Simulation summary

Calculations on CaFeSi2O6 hedenbergite (-1% biaxial strain in the (100) plane) with PET-OMat-S (machine-learned potential) yield a volume of 11.6 Å³ per atom. Experiment gives unstrained CaFeSi2O6 (C2/c) a volume of 11.35 Å³/atom (diffraction).

With PBEsol, we obtain for A15 Nb3Al in Pm-3n a volume of 17.0 Å³ per atom.

Calculations on In2PAs in Cm, #8 (+2% uniaxial strain along [100]) with MACE-MPA-0 (machine-learned potential) yield a volume of 28.3 Å³ per atom.

Calculations on stishovite (SiO2) in P42/mnm (-3% uniaxial strain along [100]) with PET-OMat-S (machine-learned potential) yield a volume of 7.9 Å³ per atom. Measurements on unstrained SiO2 (P42/mnm) find a volume of 7.77 Å³/atom (diffraction).

Calculations on CsCl-type AgY with optB88-vdW yield a volume of 24.0 Å³ per atom. In experiments on AgY (Pm-3m), the volume is 23.70 Å³/atom (diffraction).

Calculations on Fe3RhN in Pm-3m, #221 (-0.8% biaxial strain in the (111) plane) with MACE-MPA-0 (machine-learned potential) yield a volume of 11.3 Å³ per atom.

With LDA, we obtain for MoSiC2 in P63mc a volume of 11.3 Å³ per atom.

With GFN1-xTB (tight binding), we obtain for GaB7N8 in Imm2, #44 (at 1.5 GPa) a volume of 9.6 Å³ per atom.

With SevenNet-0 (machine-learned potential), we obtain for CrNbS2O10 in P4, #75 a volume of 12.0 Å³ per atom.

With SevenNet-0 (machine-learned potential), we obtain for HfTiSi2 in Pmn21, #31 (-1% uniaxial strain along [100]) a volume of 16.1 Å³ per atom.

With MACE-MPA-0 (machine-learned potential), we obtain for TaOsHgZn in P4mm (at 8 GPa) a volume of 16.1 Å³ per atom.

Calculations on alpha′-NaV2O5 with PBEsol yield a volume of 12.3 Å³ per atom. When it is measured, the volume is 12.25 Å³/atom (295 K, diffraction).

With SevenNet-l3i5 (machine-learned potential), we obtain for Ba2Sr2MoRuO8 in Amm2 (-2% biaxial strain in the (001) plane) a volume of 15.0 Å³ per atom.

Calculations on Sc3AlN4 in Pm, #6 (+1% uniaxial strain along [100]) with PBE yield a volume of 12.9 Å³ per atom.

Calculations on TiSeTe in P-6m2, #187 (+3% biaxial strain in the (0001) plane) with rev-vdW-DF2 yield a volume of 25.3 Å³ per atom.

Calculations on BeCdSi2P4 in I-4, #82 with PBEsol yield a volume of 18.7 Å³ per atom.

With EAM (force field), we obtain for PdCoNi2 in F-43m a volume of 12.2 Å³ per atom.

Calculations on La2IrAuSi2 in Imm2, #44 (-3% uniaxial strain along [100]) with PET-OMAD-S (machine-learned potential) yield a volume of 21.8 Å³ per atom.

Calculations on cubic perovskite rubidium magnesium trifluoride in Pm-3m, #221 with PBEsol yield a volume of 13.4 Å³ per atom.

Calculations on TiTaNbC3 in P3m1, #156 with PBEsol yield a volume of 10.6 Å³ per atom.

With PBE, we obtain for MgZn5O6 in Cm, #8 (+2.4% uniaxial strain along [001]) a volume of 12.4 Å³ per atom.

Calculations on Zr2Ni in I4/mcm, #140 (at 3 GPa) with PBEsol yield a volume of 17.3 Å³ per atom. In experiments on Zr2Ni (I4/mcm) at ambient pressure, the volume is 18.47 Å³/atom (diffraction).

Calculations on Pd4GeSi in P-6m2 (at 2.5 GPa) with AM05 yield a volume of 14.0 Å³ per atom.

Calculations on ZrTiO4 in P21 (+3% uniaxial strain along [010]) with LDA yield a volume of 10.3 Å³ per atom.